Calculated properties

| formula | space group | functional | result | observed |
|---|---|---|---|---|
| Al3ScO6 | R3 | MACE-MPA-0+D3(BJ) (machine-learned potential) | G_VRH 116.8 GPa; VRH Young's modulus 295.9 GPa; C11 406.2 GPa; C12 165.6 GPa; C13 114.0 GPa; C33 330.1 GPa | - |
| zinc-blende CdS | F-43m | DFT-PBEsol | cell volume per atom 25 Å^3/atom | volume 24.81 Å³/atom (diffraction) |